- PdIrGeSi in No. 99: PBEsol (remark: without LO-TO splitting) highest optical phonon frequency at Γ 368 cm-1
- CO2 in R-3c, at 1 GPa: rVV10 atomic volume 12.9 A^3/atom; vs observed: CO2 (Pa-3) at ambient pressure: volume = 14.82 Å³/atom (150 K, diffraction)
- Cu₁₀InSn in No. 12: r²SCAN atomic volume 13.1 A^3/atom
- Hf₂RuCu in No. 225, uniaxial strain ε = -1.6% along [110]: PBEsol minimum optical phonon frequency ω_min at the Γ point (imaginary modes negative) 116.0 cm-1
- Na2CdSTe in P3m1, +2.25% shear strain between [1-100] and [0001]: HSE06 minimum optical phonon frequency ω_min at the Γ point (imaginary modes negative) 72.10 cm-1
- Y4Se3STe2 in C2: r2SCAN+SOC atomic volume 31.7 A^3/atom
- Zr₂Si in No. 140, (001) in-plane biaxial strain of -1.6%: PET-OMat-S (machine-learned potential) minimum optical phonon frequency ω_min at the Γ point (imaginary modes negative) 131.1 cm-1
- KTaN2 in I-42d: PBEsol me* 0.58 m₀
- CsRbHfCl₆ in No. 216: PBEsol heat of formation -2.07 eV/atom
- Li₂SnGeSe₂S₂ in No. 42: HSE06 heat of formation -0.79 eV/atom
- K2NiF4-type Rb₂ZnF₄: r²SCAN minimum optical phonon frequency ω_min at the Γ point (imaginary modes negative) 78.79 cm-1
- Cs4H4S2TeSe in Cm: r²SCAN heat of formation -0.84 eV/atom
- InGa₃P₂As₂ in No. 160, shear strain of +2.25% between the [0001] and [11̄00] directions: PBEsol (remark: without LO-TO splitting) highest optical phonon frequency at Γ 357 cm-1
- WTiSi3C5 in P3m1, -0.8% uniaxial strain along [11-20]: PBEsol (remark: without LO-TO splitting) highest optical phonon frequency at Γ 819 cm-1
- SrLa₂Te₂F₄ in No. 139: r²SCAN direction-averaged hole mass mh (harmonic mean) 0.471 m₀
- Au₅Ni in No. 123: EAM (force field) compression modulus 160 GPa
- RbGaH4 in F-43m, +0.5% biaxial strain in the (111) plane: r²SCAN lattice parameter a 7.565 Å, theoretical density 2.443 g cm⁻³, mean nearest-neighbour (NN) spacing 1.841 Å, d_min(Rb–first shell) 3.139 Å, distance from Rb to its farthest first-shell neighbor 3.153 Å, out-of-plane strain ε⊥ for the (111) orientation -0.389 %
- CoCu₈ in No. 139, cell parameters taken from CoNi₈: r²SCAN mean nearest-neighbour (NN) spacing 2.456 Å, mean Cu-site bond distance (CN = 12) 2.461 Å
- MgCd₂As₂ in No. 164: PBEsol C44 21.20 GPa, Poisson's ratio (Voigt–Reuss–Hill average) 0.333, longitudinal wave velocity of the polycrystalline aggregate 3.849 km s⁻¹, polycrystalline transverse sound velocity 1.925 km s⁻¹, θD from the mean sound velocity 230.0 K
- MgLa₂SiO₆ in No. 148: SevenNet-l3i5 (machine-learned potential) atomic volume 11.4 A^3/atom
- MgGeP₂O₈ in No. 12, uniaxial strain ε = -2% along [001]: PBEsol (remark: without LO-TO splitting) highest optical phonon frequency at Γ 1225 cm-1
- Al2TeSe4 in I4/m, at 0.5 GPa: MS2 theoretical lowest direct bandgap 2.111 eV
- ordered Mg₀.₇₅Cd₀.₂₅O in No. 65: PBEsol compression modulus 153 GPa
- V₃N in No. 182, cell parameters taken from W₃N: PBEsol+DMFT max. long-lived d moment (PM state) 0.350 μ_B, largest instantaneous d-shell magnetic moment 1.952 μ_B, m*/m_band 1.486
- NiCuGaAl in No. 216: GAM compression modulus 133 GPa
- Ag₂GaBTe₂Se₂ in No. 5: PBEsol+D3 me* 0.11 m₀
- AgAlGeSe₄ in No. 82: r²SCAN theoretical band gap 1.79 eV; vs observed: AgAlGeSe4 (phase not stated): band gap = 2.02 eV
- Hf₃S₄Te₂ in No. 12, (100) in-plane biaxial strain of +2%: r2SCAN+D3(BJ) electronic density of states near the Fermi level (within about 0.2 eV) 0.061 states/eV per atom, elastic strain energy 3.747 meV per atom, mean in-plane stress σ∥ (positive = tensile) 1.138 GPa
- Nb₂Au in No. 140: r²SCAN electronic density of states near the Fermi level (within about 0.2 eV) 0.885 states/eV per atom, unscreened plasma energy averaged over polarisation directions 3.782 eV, ħω_p,ab 3.627 eV, Drude plasma energy ħω_p along the c axis 4.074 eV, mean ρ0 × λ over crystal directions 13.26 10⁻¹⁶ Ω m², ρ0λ within the basal plane 14.26 10⁻¹⁶ Ω m²
- SrLaNO in No. 160: PBEsol (remark: doubtful: it relaxed to a cell whose proportions differ from the given one's by over 8%) ε∞ (isotropic average) 6.124, isotropically averaged refractive index n(λ → ∞) 2.475
- Sc₃RuAg₂ in No. 123: vdW-DF2 atomic volume 20.2 A^3/atom
- AgCuF₆ in No. 149: HSE06 atomic volume 12.0 A^3/atom